Calculated properties

According to TM, AlZnZr2 (I4/mmm) has a mean density of states in a window of roughly ±0.2 eV centred on EF of 0.766 states/eV per atom and an average band velocity magnitude at EF of 3.796 10⁵ m/s.
At the rev-vdW-DF2 level, RhFe2 (Fd-3m) shows a mean density of states in a window of roughly ±0.2 eV centred on EF of 1.475 states/eV per atom, a spin polarisation in the vicinity of the Fermi level of 55.15 % and a maximum local spin moment of 1.890 μ_B.
At the r2SCAN level, SnGePAs (R3m) (on the lattice of ZnGePAs) shows a mean density of states in a window of roughly ±0.2 eV centred on EF of 0.586 states/eV per atom, an average band velocity magnitude at EF of 7.100 10⁵ m/s, a free-carrier plasma energy averaged over all directions of 6.634 eV, an intraband plasma energy for polarisation parallel to the basal plane of 6.699 eV, a c-axis unscreened plasma energy of 6.502 eV and a direction-averaged ρλ of 9.285 10⁻¹⁶ Ω m².
At the WC level, MoW2 (Cmmm) shows a mean density of states in a window of roughly ±0.2 eV centred on EF of 0.511 states/eV per atom.
According to PBEsol+SOC, Pd7Co (Fm-3m) has a mean density of states in a window of roughly ±0.2 eV centred on EF of 1.670 states/eV per atom, a maximum local spin moment of 2.139 μ_B and a maximum absolute site-resolved orbital moment m_orb of 0.142 μ_B.
According to WC, Ru2SrAs2 (I4/mmm) has a mean density of states in a window of roughly ±0.2 eV centred on EF of 0.363 states/eV per atom.
According to HSE06, Co4AgNb (F-43m) has a mean density of states in a window of roughly ±0.2 eV centred on EF of 0.596 states/eV per atom, a spin polarisation in the vicinity of the Fermi level of -52.42 % and a maximum local spin moment of 2.025 μ_B.
According to MS-B86bl, Mg6CuGa2 (P-62m) has a mean density of states in a window of roughly ±0.2 eV centred on EF of 0.386 states/eV per atom.
At the BEEF-vdW level, CuAgBa2 (R3m) shows a mean density of states in a window of roughly ±0.2 eV centred on EF of 0.736 states/eV per atom and an average band velocity magnitude at EF of 3.488 10⁵ m/s.
According to r2SCAN, V2ZrB6 (P6/mmm) has a mean density of states in a window of roughly ±0.2 eV centred on EF of 0.376 states/eV per atom.
According to SOGGA11, Ti2CuAl (P4/mmm) has a mean density of states in a window of roughly ±0.2 eV centred on EF of 1.325 states/eV per atom and an average band velocity magnitude at EF of 2.665 10⁵ m/s.
At the r2SCAN+rVV10 level, Ni2MgB2 (I4/mmm) shows a mean density of states in a window of roughly ±0.2 eV centred on EF of 0.510 states/eV per atom.
According to optPBE-vdW, IrSc2Mg (Fm-3m) has a mean density of states in a window of roughly ±0.2 eV centred on EF of 0.812 states/eV per atom, an average band velocity magnitude at EF of 2.996 10⁵ m/s, a free-carrier plasma energy averaged over all directions of 3.621 eV and a direction-averaged ρλ of 12.68 10⁻¹⁶ Ω m².
According to optB88-vdW, Pd5CuAs (P4/mmm) has a mean density of states in a window of roughly ±0.2 eV centred on EF of 0.534 states/eV per atom.
According to PBEsol, TaPt2 (Cmcm) (+4.5% shear strain between [001] and [100]) has a mean density of states in a window of roughly ±0.2 eV centred on EF of 0.436 states/eV per atom, an E_strain of 10.77 meV/atom and a shear component of the stress tensor of 4.884 GPa.
At the WC level, PdRu2Hf3 (P4/mmm) shows a mean density of states in a window of roughly ±0.2 eV centred on EF of 0.596 states/eV per atom.
According to r2SCAN+SOC, ZnAu3Sc2 (P-3m1) has a mean density of states in a window of roughly ±0.2 eV centred on EF of 0.548 states/eV per atom.
At the optB88-vdW level, PtSnTiSe6 (P3m1) shows a mean density of states in a window of roughly ±0.2 eV centred on EF of 0.245 states/eV per atom.
At the HSE06 level, Al6NbTi (C2/m) shows a mean density of states in a window of roughly ±0.2 eV centred on EF of 0.265 states/eV per atom.
According to LDA, Sc2Te3 (C2/c) (under 6 GPa) has a mean density of states in a window of roughly ±0.2 eV centred on EF of 0.125 states/eV per atom.
According to rSCAN, PbCdRhIr (F-43m) has a mean density of states in a window of roughly ±0.2 eV centred on EF of 0.662 states/eV per atom and an average band velocity magnitude at EF of 3.690 10⁵ m/s.
According to PBEsol+SOC, MnSrGe (P4/nmm) (-2% [001] uniaxial strain) has a mean density of states in a window of roughly ±0.2 eV centred on EF of 0.679 states/eV per atom, a maximum local spin moment of 2.295 μ_B and a maximum absolute site-resolved orbital moment m_orb of 0.026 μ_B. As measured, unstrained MnSrGe (P4/nmm) has an ordered moment of 3.29 μB (for Mn, at a low temperature, by neutron diffraction).
According to rSCAN, ScCa2C3 (Immm) (constrained to the Ca2ScO3 lattice) has a mean density of states in a window of roughly ±0.2 eV centred on EF of 1.030 states/eV per atom.
According to WC, TlAgSe2 (R-3m) (-1.2% equibiaxial strain in (11-20)) has a mean density of states in a window of roughly ±0.2 eV centred on EF of 0.623 states/eV per atom and an average band velocity magnitude at EF of 5.641 10⁵ m/s.